{"formula": "PdSeO3", "sg": "P21/m", "xc": "r²SCAN+rVV10", "E_form [eV per atom]": -0.70}
{"formula": "CeYW2N6", "sg": "Cm", "xc": "r2SCAN", "remark": "the magnetic order is undecided", "maximum magnetic moment on an individual atom [μB]": 0.68, "magnetization [T]": 0.00, "unsigned degree of spin polarisation at E_F [%]": 0.0, "lowest energy among non-FM spin configurations, referenced to FM [meV per magnetic atom]": -3}
{"formula": "Sc2ZnGa", "sg": "I4/mmm", "xc": "r2SCAN", "calculated energy band gap [eV]": 0.00}
{"formula": "rock-salt ScSe", "sg": "Fm-3m", "xc": "PBE", "crystal density [g/cm³]": 5.01, "ΔE vs. competing phases [meV atom⁻¹]": 37, "E_coh [eV per atom]": 4.97, "DOS at the Fermi level [per eV per atom]": 0.64}
{"formula": "Sr2Tl3Bi3", "sg": "Fmmm", "xc": "r2SCAN", "E_form [eV per atom]": -0.49}
{"formula": "ilmenite (FeTiO3)", "experiment": "volume = 10.53 Å³/atom (diffraction)", "xc": "r²SCAN+rVV10", "volume [Å3/atom]": 10.2}
{"formula": "Ti2GeO6", "sg": "C2", "xc": "HSE06", "net spin moment [μ_B/atom]": 0.00}
{"formula": "MgF2", "sg": "R-3m", "case": "no spin", "experiment": "MgF2 (P42/mnm): volume = 10.87 Å³/atom (diffraction)", "xc": "PBE", "volume [Å3/atom]": 13.2}
{"formula": "CoNi5Ir", "sg": "Cmcm", "xc": "r2SCAN", "crystal density [g/cm³]": 11.52, "ΔE vs. competing phases [meV atom⁻¹]": 41, "E_coh [eV per atom]": 4.99, "DOS at the Fermi level [per eV per atom]": 1.07}
{"formula": "CuCdVO4", "sg": "Cmcm", "xc": "r2SCAN", "crystal density [g/cm³]": 5.53, "ΔE vs. competing phases [meV atom⁻¹]": 26, "E_coh [eV per atom]": 4.79}
{"formula": "double perovskite Ca3WO6", "xc": "r2SCAN", "crystal density [g/cm³]": 5.18, "ΔE vs. competing phases [meV atom⁻¹]": 8, "E_coh [eV per atom]": 6.19}
{"formula": "IrTe6I3", "sg": "R-3c", "xc": "r²SCAN+D4", "crystal density [g/cm³]": 6.35, "ΔE vs. competing phases [meV atom⁻¹]": -24}
{"formula": "La2NiMnO6", "sg": "P21/c", "experiment": "saturation moment per atom = 0.439 μB (polycrystal, 5 K, magnetization up to 5 T); La2NiMnO6 (double perovskite): ordered moment = 3 μB (ceramic, for Mn, neutron diffraction)", "xc": "r²SCAN+U", "maximum magnetic moment on an individual atom [μB]": 2.73, "magnetization [T]": 0.50, "lowest energy among non-FM spin configurations, referenced to FM [meV per magnetic atom]": 30}
{"formula": "Sr4Mn2O7", "sg": "Amm2", "xc": "r²SCAN+U", "calculated energy band gap [eV]": 0.00}
{"formula": "LiIrIn2", "sg": "Cmcm", "xc": "r2SCAN", "crystal density [g/cm³]": 8.93, "ΔE vs. competing phases [meV atom⁻¹]": 145, "E_coh [eV per atom]": 3.63, "DOS at the Fermi level [per eV per atom]": 0.33}
{"formula": "RbLi2Au2", "sg": "I4/mmm", "xc": "r2SCAN", "E_form [eV per atom]": -0.36}
{"formula": "AgO", "sg": "P21/c", "xc": "r2SCAN", "reaction energy for O2 evolution [eV per molecule]": 0.30, "weight fraction released as O2 in the first step [%]": 6.5}
{"formula": "Cs2HgSbI6", "sg": "Fm-3m", "xc": "r2SCAN", "crystal density [g/cm³]": 4.88, "ΔE vs. competing phases [meV atom⁻¹]": 46, "E_coh [eV per atom]": 2.12, "DOS at the Fermi level [per eV per atom]": 0.22}
{"formula": "Hg2GeSe4", "sg": "I-4", "xc": "r²SCAN+rVV10", "E_form [eV per atom]": -0.29}
{"formula": "ordered Cs0.25K0.75F", "sg": "C2/m", "xc": "HSE06", "volume [Å3/atom]": 21.5}
{"formula": "NiHfTa2O8", "sg": "Cmm2", "xc": "PBE", "net spin moment [μ_B/atom]": 0.00}
{"formula": "Sc2Be3C3", "sg": "P63/mmc", "xc": "PBE", "shear modulus [GPa]": 153, "elastic modulus (E) [GPa]": 353}
{"formula": "Ba2SiTeS3", "sg": "Pnma", "xc": "HSEsol", "calculated energy band gap [eV]": 3.11}
{"formula": "Li2GaAlO4", "sg": "Pmn21", "xc": "r2SCAN", "volume [Å3/atom]": 10.3}